Crystal & Space group & System & Method & Result & lab value \\
\hline
rhombohedral CaMg₄O₅ & No. 166 & - & r²SCAN & enthalpy of formation -2.98 eV per atom & - \\
cubic Zn₄Be₃Si₃O₁₃ & No. 218 & temperature: 300 & r²SCAN & lattice thermal conductivity κL in the c direction at 300 K from the phonon BTE with the r2SCAN functional 18.93 W/m·K; phonon thermal conductivity divided by linear expansion coefficient at 300 K from r2SCAN 4.95 MW/m & - \\
orthorhombic RuIr₂ZnGa₂Ge₂ & No. 34 & - & GGA-PBEsol & bulk modulus 182 GPa & - \\
cubic LiAuSb(331) surface & No. 216 & - & r²SCAN & γ_surf 0.28 J/m2 & - \\
monoclinic SrTeO₃ & No. 15 & temperature: 300 & Boltzmann equation in r2SCAN & average lattice thermal conductivity at 300 K from the Boltzmann transport equation with r2SCAN 1.11 W/m·K; lattice thermal conductivity along the least conductive direction at 300 K (BTE, r2SCAN) 0.86 W/m·K; max/min LTC anisotropy at 300 K (DFT-r2SCAN + BTE) 1.73; average frequency-normalised phonon broadening at 300 K at the r2SCAN level 4.0 %; wave-like tunneling fraction of the lattice thermal conductivity at 300 K calculated with r2SCAN 27 % & - \\
tetragonal Na₆CaLaTe₂ & No. 129 & - & r2SCAN, from the Fermi surface & direction-averaged plasma frequency 2.68 eV & - \\
trigonal Ga₂OF₄ & No. 165 & - & r²SCAN & atomic volume 11.2 Å^3/atom & - \\
trigonal LiCuMn₅Te₈ & No. 156 & - & r²SCAN & enthalpy of formation -0.46 eV per atom & - \\
NbNi2Zn & Fm-3m & gap: HSE06 & Meep, on r2SCAN & best focus (BF) difference between two pitches on the photomask 8.8 nm; dense-line contrast of the mask 94.8 % & - \\
orthorhombic Cs₂InAsTe(001) surface & No. 46 & - & r2SCAN+rVV10 & γ_surf 0.26 J/m2 & - \\
hexagonal Nb₉PS₈ & No. 187 & - & r²SCAN & bulk modulus 189 GPa & - \\
trigonal BaSrMg₂Zn₂P₄ & No. 164 & - & r2SCAN+rVV10 & maximum IR mode intensity 1650 km/mol per formula unit; total IR intensity per unit volume 22.08 km/mol per Å³; strongest IR peak intensity normalized to the sum of all IR intensities 33 %; highest Γ-point phonon frequency without LO–TO splitting 378 cm^-1 & - \\
rhombohedral Sc₆ZrN₇ & No. 166 & - & r²SCAN & line resistivity at 8 nm linewidth and 300 K (square cross-section, r2SCAN) 49.8 μΩ·cm & - \\
trigonal V₄Be₂C₅ & No. 164 & - & r²SCAN & atomic volume 8.3 Å^3/atom & - \\
orthorhombic Sc₂NbRu₃ & No. 65 & - & r²SCAN & shear modulus G 91 GPa; Young's modulus (Y) 235 GPa & - \\
tetragonal Ba₃SiO₅ & No. 140 & temperature: 300 & Boltzmann equation in PET-MAD, on a structure that the potential relaxed and DFT didn't & coherence fraction κC/κL at 300 K (MLIP, BTE) 21.47 %; τ_4ph⁻¹/τ_tot⁻¹ for heat-carrying phonons at T = 300 K (machine-learned potential, Boltzmann equation) 16.9 %; Λ at κ_cum/κL = 0.5 (MLP-based phonon BTE, 300 K) 3.4 nm; lattice contribution to the a-axis thermal conductivity at 300 K (MLFF + BTE) 2.03 W/m·K; κph,b (300 K, MLIP + BTE) 2.03 W/m·K; MLIP-based BTE lattice thermal conductivity along c at 300 K 1.71 W/m·K & - \\
rhombohedral PbSn₃O₈ & No. 148 & - & r2SCAN+rVV10 & atomic volume 11.4 Å^3/atom & - \\
rhombohedral Lu₂TlC & No. 166 & - & r²SCAN & shear modulus G 39 GPa; Young's modulus (Y) 102 GPa & - \\
rhombohedral CsNaSn₂Sb₂ & No. 160 & - & HSE & theoretical band gap 0.51 eV & - \\
monoclinic SrB₂O₄ & No. 14 & - & HSE & theoretical band gap 8.09 eV & - \\
monoclinic Pb₇Bi₄Se₁₃ & No. 12 & - & HSE & theoretical band gap 0.95 eV & optical gap 0.23 eV (at an unstated temperature, by diffuse reflectance) \\
Y3InTe6 & C2/m & - & r²SCAN & mass per unit volume 5.46 g/cc; atomization energy per atom 4.13 eV per atom & - \\
hexagonal GeSi₂As₃ & No. 193 & - & r2SCAN+rVV10 & atomic volume 23.1 Å^3/atom & - \\
rhombohedral LiZr₂Ir₂CuSn₂ & No. 160 & temperature: 600, bands: hse06, carriers: holes, doping: 19 & AMSET without the carriers' screening of phonons (r2SCAN's bands fitted to HSE06's, with spin-orbit coupling) & thermoelectric power from AMSET for 10¹⁹ holes/cm³ at 600 K 575 μV/K; peak thermoelectric power factor (PF) for holes calculated with AMSET at 600 K 90.7 μW/(cm K²); (S²σ)_max for hole doping along the highest-PF axis (AMSET, T = 600 K) 99.3 μW/(cm K²); AMSET p-type PF_best/PF_worst at 600 K and the optimal doping for the best axis 1.1; peak p-type ZT at 600 K with an assumed lattice thermal conductivity 2.09 & - \\
orthorhombic HgBe₅I₁₂ & No. 23 & - & r²SCAN & bulk modulus 5 GPa & - \\
rhombohedral Cs₄CdGa₁₂Sb₆P₄ & No. 148 & - & HSE & theoretical band gap 0.23 eV & - \\
Mg2CdN2 & I4/mmm & - & r²SCAN & bulk modulus 85 GPa & - \\
ZrMoSn & I4/mmm & - & r²SCAN & mass per unit volume 8.29 g/cc; decomposition energy ΔEd (compound minus competing phases) 138 meV/atom; atomization energy per atom 5.12 eV per atom; electronic DOS g(EF) 0.78 per eV per atom & - \\
rhombohedral InGa₃BiSb₃ & No. 160 & - & r2SCAN, with independent particles & 365 nm k value of the film 2.58; film refractive index at 365 nm 3.95 & - \\
triclinic InV₇O₁₈ & No. 2 & temperature: 300 & Boltzmann equation in the hybrid HSE06 & avg. phonon linewidth/frequency (300 K, BTE, HSE06) 11.17 % & - \\
tetragonal Ba₈InGaSb₆O₂₄ & No. 119 & - & r2SCAN+rVV10 & ⟨ħω_LO⟩ 55 meV; total (electronic + ionic) dielectric constant used for polaron modeling 30.8 & - \\
rhombohedral MgAs₂Cl₂ & No. 166 & - & HSE & n-type Fermi surface complexity factor Nv*K* from HSE06 20.6; HSE06 electron effective mass along the lightest direction 0.24 m_e; largest principal electron effective mass (HSE06) 6.96 m_e; HSE06 minimum direct CB1–CB2 splitting near the CBM 1.44 eV; assured Nv*K* for electrons (HSE06) 20.6; assured m*_DOS,e (HSE06) 2.62 m_e & - \\